Calculated properties

crystal & symmetry & system & method & remark & maximum zone-center phonon frequency (no LO-TO splitting) [cm⁻¹] & experimental value \\
\hline
C2SiTa & Pm & - & MACE-MPA-0 (machine-learned potential) & without LO-TO splitting & 694 & - \\
S2Zr & - & two-dimensional crystal, -1.5% uniaxial strain along a shortest lattice vector & WC & without LO-TO splitting & 346 & - \\
CuAu-I ordered As2GaIn & - & - & MACE-MPA-0 (machine-learned potential) & without LO-TO splitting & 229 & - \\
Bi2ScLuO6 & P3m1 & - & SevenNet-l3i5 (machine-learned potential) & without LO-TO splitting & 515 & - \\
BInNP & P3m1 & at 12 GPa & PBE & without LO-TO splitting & 969 & - \\
CdO2Zn & R3m & - & PET-MAD-S 1.6 (machine-learned potential) & without LO-TO splitting & 550 & - \\
rock-salt InN & - & -0.75% uniaxial strain along [001] & r2SCAN & without LO-TO splitting & 313 & InN (F-43m): highest zone-centre phonon 457 cm⁻¹ (film, Raman scattering) \\
FH3Na4 & P4/mmm & +2.25% shear strain between [110] and [001] & BLYP+D3(BJ) & without LO-TO splitting & 1009 & - \\
AlGa5NSb5 & Cm & - & SevenNet-0 (machine-learned potential) & without LO-TO splitting & 369 & - \\
AlAsIn2Sb2 & Imm2 & -4.5% biaxial strain in the (001) plane, other dimensions held & LDA & without LO-TO splitting & 356 & - \\
AgLaO2 & R-3m & - & PET-OMAD-S (machine-learned potential) & without LO-TO splitting & 558 & - \\
MoNbS2Se2 & R3m & - & GFN1-xTB (tight binding) & without LO-TO splitting & 357 & - \\
AlInPSb & P3m1 & - & LDA & without LO-TO splitting & 345 & - \\
2H-AgInO2 & - & -1% biaxial strain in the (0001) plane & LDA & without LO-TO splitting & 674 & unstrained AgInO2 (3-layer polytype, R-3m): highest zone-centre phonon 614 cm⁻¹ (powder, Raman) \\
Al2AsP & R3m & -2.4% biaxial strain in the (11-20) plane & PBEsol & without LO-TO splitting & 438 & - \\
HfS4Zr & P-3m1 & +4.5% biaxial strain in the (0001) plane, other dimensions held & PBE+D3(BJ) & without LO-TO splitting & 310 & - \\